formula  space group  case  method  remark  average volume per atom [Å³ per atom]  lab value
MnCoPd3Ni3  P-4m2  -1% uniaxial strain along [001]  GGA-PBEsol  -  12.4  -
PdCuSn2  P-3m1, #164  -  SevenNet-0 (machine-learned potential)  -  19.9  -
Mg2Mn2N  P4/mmm, #123  -  GGA-PBE  not the ground state  13.8  -
PbCaSn2O6  P4/mmm, #123  under 12 GPa  GGA-PBE  -  12.8  -
21R-SiC  R3m, #160  +3% strain applied along the [0001] axis  non-SCC DFTB (tight binding)  -  10.8  unstrained SiC (P3m1): volume 10.35 Å³/atom (diffraction)
tetragonal GeO2  -  under 7.5 GPa  GGA-PBEsol  -  9.1  GeO2 (P42/mnm) at ambient pressure: volume 9.22 Å³/atom (diffraction)
MoTiN  Pmn21  -  GGA-PBE  -  12.1  -
Sc  P6/mmm, #191  -  r²SCAN  -  24.6  Sc (P63/mmc): volume 24.97 Å³/atom (diffraction)
LiNbO3-type MnTiO3  -  under 4 GPa  rigid-ion Morse (force field)  -  10.5  MnTiO3 (R-3) at ambient pressure: volume 10.89 Å³/atom (diffraction)
Ga8P3As2Sb3  Pm, #6  +2.4% (100) biaxial strain  LDA  -  24.2  -
Ge5Si3  Cm  +4.5% uniaxial strain along [100]  GGA-PBEsol  -  22.5  -
W2AlN3  Immm, #71  -  GGA-PBEsol  -  9.4  -
EuGe2-type BaSi2  -  -  WC  -  24.9  volume 25.20 Å³/atom (diffraction)
ZrSiC2  P3m1  P3m1 order with 38% unlike pairs  GGA-PBE  -  13.5  -
In3GaP2As2  Cm, #8  -  GGA-PBE  -  26.5  -
Cs2TlNiF6  Fm-3m  -  GGA-PBE  -  18.9  -
cubic Mg2Sn  -  under 4.5 GPa  SCAN  -  23.7  Mg2Sn (Fm-3m) at ambient pressure: volume 25.80 Å³/atom (diffraction)
MnFePtNi  Pmmm, #47  -  GGA-PBE  -  13.1  -
PdNi3Si4  Pm, #6  -1% strain applied along the [100] axis  PET-OMat-S (machine-learned potential)  -  12.9  -
ordered Si0.5Ge0.5O2  Cmmm, #65  -  GGA-PBE  -  8.9  -
ScAgO3  P63cm, #185  under 4 GPa  TPSS  -  12.2  -
TiCoNiSi6  P3m1, #156  +2% strain applied along the [11-20] axis  GGA-PBE  -  14.3  -
SnGeSi4  Imm2, #44  -  GGA-PBEsol  -  22.6  -
Ru4SiGe  P-6m2  -  GGA-PBE  -  13.8  -